DFT results

Cu₂CdSiSe₂Te₂ [C2] by MACE-MPA-0 (machine-learned potential) → incompressibility 49 GPa
KNaLi₂Te₂ (potassium sodium lithium telluride) [P4mm] by GGA-PBEsol → incompressibility 23 GPa
intermetallic BaAgSn [P6₃/mmc] by HSE → incompressibility 36 GPa
intermetallic MgCuIn [F-43m] by PET-OMAD-S (machine-learned potential) → incompressibility 59 GPa
Cd₃Mg₂S₄Te [R3m] by PET-OMat-S+D3(BJ) (machine-learned potential) → incompressibility 53 GPa
intermetallic BiCu₂Sn₄ [R-3m] by GGA-PBEsol → incompressibility 68 GPa
Li₂BaSbP [I4mm] by PET-OMat-S (machine-learned potential) (remark: doubtful: the cell is unstable against strain in DFT) → incompressibility 35 GPa
Ta2CSi [Pmn21] by MACE-MPA-0 (machine-learned potential) → incompressibility 204 GPa
In3Te2S2 [C2/m] by r²SCAN → incompressibility 44 GPa
Ca₂Mg₂Au₄AlGa [C222] by GGA-PBEsol → incompressibility 73 GPa
Mg₃Zn₃S₅Se [P3m1] by GGA-PBEsol → incompressibility 64 GPa
GaAlSb2 [P21/m] by GGA-PBEsol → incompressibility 50 GPa
SrCa₅S₂Se₄ [C2/m] by GGA-PBEsol → incompressibility 54 GPa
intermetallic VNb [Cmmm] by r²SCAN → incompressibility 177 GPa [observed: VNb (alloy, Im-3m): bulk modulus = 153.8 GPa (from elastic constants measured by in-situ neutron diffraction)]
In₃BP₄ [Pmm2] by PET-MAD-S 1.6 (machine-learned potential) → incompressibility 77 GPa
Ta₃Nb₂CN₄ [P3m1] by SevenNet-l3i5 (machine-learned potential) → incompressibility 333 GPa